DFT-PBE gives LaYAl2O6 (lanthanum yttrium aluminum oxide) in P4/mmm (remark: doubtful) a harmonic average of the effective mass of holes over crystal directions of 0.872 m₀.
PET-OMat-S (machine-learned potential) gives SrMnTiSe4 in Imma an incompressibility of 46 GPa.
r2SCAN+D3(BJ) gives BaAs2 in P6/mmm a cell volume per atom of 28.3 Å³ per atom. As measured, BaAs2 (Pc) has a volume of 28.99 Å³/atom (diffraction).
DFT-r2SCAN predicts that Au in Im-3m has a cell volume per atom of 17.9 Å³ per atom. As measured, Au (Fm-3m) has a volume of 16.88 Å³/atom (293 K, diffraction).
DFT-PBEsol gives hexagonal antiperovskite NaBa3N (strained +1.5% in shear between [0001] and [1-100]) a density of electronic states g(E) within roughly 0.2 eV on either side of the Fermi level of 0.774 states/eV per atom, an elastic strain energy of 0.028 meV per atom and a tangential stress of 0.019 GPa.
SevenNet-0 (machine-learned potential) gives Al2PAs in P3m1 (-3% biaxial strain in the (11-20) plane) an elastic strain energy of 16.31 meV per atom and a mean in-plane stress (negative in compression) of -3.871 GPa.
SevenNet-0 (machine-learned potential) gives Sc2TaNbO8 in P2 an incompressibility of 165 GPa.
DFT-PBE gives MnGaGe in P4/nmm (-1% biaxial strain in the (100) plane) (remark: doubtful) a DOS spin polarization near E_F of -40.28 %.
r2SCAN+D3(BJ) predicts that Nb1 S4 Te4 W3 in Pm ((010) plane strained biaxially by +1.2%) has a longest Nb–X distance (X = first-shell neighbor) of 2.423 Å and an ε_zz (z normal to the (010) plane) of -0.946 %.
PBE0@PBE predicts that Ge1 Mg1 N2 in R-3m has a theoretical E_g^dir of 4.581 eV. Measurements on Ge1 Mg1 N2 (Pna21) find a band gap of 4.28 eV (film, optical transmittance).
optB88-vdW predicts that rock-salt InN in Fm-3m has a G_Hill of 95.59 GPa, a VRH Young's modulus of 238.0 GPa, a single-crystal elastic constant C11 of 253.1 GPa, a single-crystal elastic constant C12 of 106.5 GPa, a single-crystal elastic constant C44 of 114.2 GPa and a polycrystalline Poisson's ratio ν (Hill average) of 0.245.
rigid-ion Morse (force field) predicts that hexagonal Gd2O3 in P-3m1 (under uniaxial strain of -4.5% in the [1-100] direction) (remark: without LO-TO splitting) has a top zone-centre optical mode of 493 1/cm. In the lab, unstrained Gd2O3 (Ia-3) shows a highest zone-centre phonon of 569 cm⁻¹ (powder, Raman).